Simulation summary

crystal & symmetry & system & observed & theory & result \\
\hline
Ag$_2$F$_8$Na$_5$ & Cmmm & - & - & DFT-r2SCAN & volume per atom 14 Å³ per atom \\
Mn3NiP4 & Pm & - & - & DFT-PBE & volume per atom 12 Å³ per atom \\
Cs$_3$Mo$_2$NaO$_8$ & P-3m1 & - & - & DFT-r2SCAN & theoretical band gap E$_g$ 5.0 eV \\
CsO$_{12}$Se$_2$Ta$_3$ & P-3m1 & - & - & DFT-PBE & formation energy from the elements -2.1 eV/atom \\
O$_3$U & P6$_3$22 & - & O3U (Pm-3m): volume = 18.06 Å³/atom (diffraction) & DFT-r2SCAN & volume per atom 15 Å³ per atom \\
Cu$_3$O$_4$Rb & P4/mmm & element: Cu & - & PBEsol+U+V (U and V by linear response) & maximum atomic moment m$_{max}$ within PBEsol+U+V 0.66 Bohr magnetons \\
CuB4O7 & Cmcm & - & - & DFT-r2SCAN & net magnetic moment μ 0.0 μ_B/atom \\
La3Al2I2 & C2/m & - & - & DFT-PBE & formation energy from the elements -0.9 eV/atom \\
Mn$_2$NNi$_2$ & I4/mmm & - & - & DFT-PBE & calculated density 7.46 g cm⁻³; energy relative to competing phases 6 meV/atom; crystal binding energy relative to isolated atoms 4.71 eV/atom; density of states at the Fermi level 0.48 per eV per atom \\
O$_{11}$Re$_2$Th$_2$ & I4/mmm & - & - & DFT-r2SCAN & calculated density 7.10 g cm⁻³; energy relative to competing phases 208 meV/atom; crystal binding energy relative to isolated atoms 6.33 eV/atom \\
BrClTl$_2$ & R-3m & start: r²SCAN & - & G₀W₀@r2SCAN & minimum direct band gap E$_g$ (G0W0 on r2SCAN) 3.91 eV; lowest direct bandgap relative to the fundamental bandgap (one-shot GW from r2SCAN) 0.00 eV \\
Cl$_2$CuFRb & I4/mcm & - & - & DFT-HSE06 & theoretical band gap E$_g$ 3.4 eV \\
B$_2$BaF$_2$O$_3$ & P321 & - & - & DFT-HSE06 & net magnetic moment μ 0.0 μ_B/atom \\
CoCs$_2$S$_3$ & C2/m & element: Cs & - & DFT-r2SCAN & mean binding energy of cesium in the interstices 1.80 eV/atom; volumetric swelling on cesium uptake 14.2 %; decomposition energy after filling with cesium (negative if stable) 53 meV/atom \\
C$_2$GaIrV$_4$ & P-6m2 & - & - & DFT-r2SCAN & net magnetic moment μ 0.0 μ_B/atom \\
SrGe3As2O12 & P-3 & - & - & DFT-HSE06 & theoretical band gap E$_g$ 4.1 eV \\